{"compound": "Y2WC2Se2", "space_group": "I4/mmm", "method": "DFT (r2SCAN)", "volume per atom [Å^3/atom]": 18.1}
{"compound": "NaCuSe (sodium copper selenide)", "space_group": "P4/nmm", "method": "DD-r2SCANH with spin-orbit coupling", "excess of the smallest direct bandgap over the fundamental bandgap at the DD-r2SCANH level [eV]": 0.00}
{"compound": "PdPtSi (palladium platinum silicide)", "space_group": "I-4m2", "method": "DFT (r2SCAN)", "magnetic moment per atom [μ_B/atom]": 0.00}
{"compound": "Ba3Ca2Ge3 (barium calcium germanide)", "space_group": "Cmcm", "method": "DFT (r2SCAN)", "volume per atom [Å^3/atom]": 33.9}
{"compound": "Ba2CuP2 (barium copper phosphide)", "space_group": "C2/m", "system": "(20-1)-oriented surface", "method": "r2SCAN+rVV10", "surface formation energy [J m⁻²]": 0.54}
{"compound": "La4FeGa3O12 (lanthanum iron gallium oxide)", "space_group": "R-3c", "method": "r2SCAN+U", "largest site-resolved magnetic moment [μ_B]": 3.98, "magnetisation μ0M [T]": 0.00, "E(lowest non-FM order) − E(FM) [meV per magnetic atom]": -1}
{"compound": "B11C3N10", "space_group": "P-6m2", "method": "DFT (r2SCAN)", "volume per atom [Å^3/atom]": 9.5}
{"compound": "Th4TiN5 (thorium titanium nitride)", "space_group": "Immm", "method": "DFT (r2SCAN)", "modulus of elasticity in shear [GPa]": 101, "elastic modulus (E) [GPa]": 258}
{"compound": "KIn3Cr2VCl12", "space_group": "P1", "method": "DFT (r2SCAN)", "volume per atom [Å^3/atom]": 24.3}
{"compound": "Pd-Cu compound Pd3Cu4", "space_group": "R-3m", "system": "slab: large", "method": "RPBE", "adsorption energy of atomic fluorine at the GGA-RPBE level [eV]": 0.29}
{"compound": "MgVO2 (magnesium vanadium oxide)", "space_group": "R-3m", "method": "HSEsol", "computed bandgap [eV]": 3.19}
{"compound": "ZrNbS3 (zirconium niobium sulfide)", "space_group": "P21/m", "method": "DFT (r2SCAN)", "ρ [g/cm3]": 4.71, "energy above the lowest-energy combination of other phases [meV atom⁻¹]": 51, "atomisation energy per atom [eV atom⁻¹]": 5.75, "total DOS at the Fermi energy [per eV per atom]": 0.36}
{"compound": "Ba7Ir2O13 (barium iridium oxide)", "space_group": "C2", "system": "(001)-oriented surface", "method": "DFT (r2SCAN)", "E_ads(H) on an anion [eV]": -1.23}
{"compound": "KRu2P2", "space_group": "I4/mmm", "method": "DFT (r2SCAN)", "modulus of elasticity in shear [GPa]": 35, "elastic modulus (E) [GPa]": 86}
{"compound": "LaGaN", "space_group": "P4/nmm", "method": "DFT (LDA)", "volume per atom [Å^3/atom]": 17.2}
{"compound": "TiTa(PO4)3", "space_group": "R3c", "method": "r2SCANh", "computed minimum direct band gap [eV]": 4.44, "computed band gap in the presence of spin-orbit coupling [eV]": 4.42, "ρ [g/cm3]": 3.63, "energy above the lowest-energy combination of other phases [meV atom⁻¹]": -16}
{"compound": "Lu-Co-Ga compound Lu2Co3Ga", "space_group": "R-3m", "method": "DFT (r2SCAN)", "ΔEf [eV atom⁻¹]": -0.33}
{"compound": "LaCuTeSe", "space_group": "P3m1", "method": "a fit to the RPA's screening (on r2SCAN's bands)", "screening parameter μ [Å⁻¹]": 1.23}
{"compound": "alpha-LiGaO2", "method": "evGW0", "computed bandgap [eV]": 7.16, "experiment": "LiGaO2 (Pna21): band gap 5.6 eV (powder, optical band gap)"}
{"compound": "LaRu2Si (lanthanum ruthenium silicide)", "space_group": "Cmcm", "method": "r2SCAN+rVV10", "volume per atom [Å^3/atom]": 18.9}
{"compound": "MoSn15Ge8Si7As", "space_group": "P1", "method": "r2SCANh", "remark": "the magnetic order is undecided", "largest site-resolved magnetic moment [μ_B]": 1.88, "magnetisation μ0M [T]": 0.00}
{"compound": "Ag23InS8Br8", "space_group": "C2", "method": "r2SCANh", "ΔEf [eV atom⁻¹]": -0.29}
{"compound": "L10 FePt(102) surface", "method": "DFT (r2SCAN)", "surface formation energy [J m⁻²]": 2.23}
{"compound": "B82-Zr2Al(10-12) surface", "method": "DFT (r2SCAN)", "work function [eV]": 3.77}
{"compound": "RuIn15Sb16 (ruthenium indium antimonide)", "space_group": "I-4m2", "method": "r2SCAN+rVV10", "volume per atom [Å^3/atom]": 34.0}
{"compound": "Rb7InTe4 (rubidium indium telluride)", "space_group": "R-3m", "system": "(0001)-oriented surface", "method": "r2SCAN+rVV10", "remark": "about 0.4 eV more on a face of like energy", "ionization energy (IE) calculated with a semilocal XC functional [eV]": 2.50, "semilocal electron affinity χ = E_vac − EC [eV]": 0.75}
{"compound": "InGaTa4Te4 (indium gallium tantalum telluride)", "space_group": "Pbam", "method": "DFT (r2SCAN)", "ρ [g/cm3]": 8.69, "energy above the lowest-energy combination of other phases [meV atom⁻¹]": 28, "atomisation energy per atom [eV atom⁻¹]": 4.99, "total DOS at the Fermi energy [per eV per atom]": 0.28}
{"compound": "Mo2ReAsTe3", "space_group": "P-1", "method": "DFT (r2SCAN)", "computed bandgap [eV]": 0.00}
{"compound": "NiIrGe2 (nickel iridium germanide)", "space_group": "P21/c", "method": "r2SCAN+rVV10", "magnetic moment per atom [μ_B/atom]": 0.00}
{"compound": "CsRh3O6 (cesium rhodium oxide)", "space_group": "C2/m", "method": "DFT (r2SCAN)", "modulus of elasticity in shear [GPa]": 43, "elastic modulus (E) [GPa]": 114}
{"compound": "CaC2-type BaO2", "method": "r2SCAN+rVV10", "computed bandgap [eV]": 2.66}
{"compound": "Ca3V12SbO32", "space_group": "Cm", "method": "hybrid DFT (HSE06)", "ρ [g/cm3]": 3.46, "energy above the lowest-energy combination of other phases [meV atom⁻¹]": 35}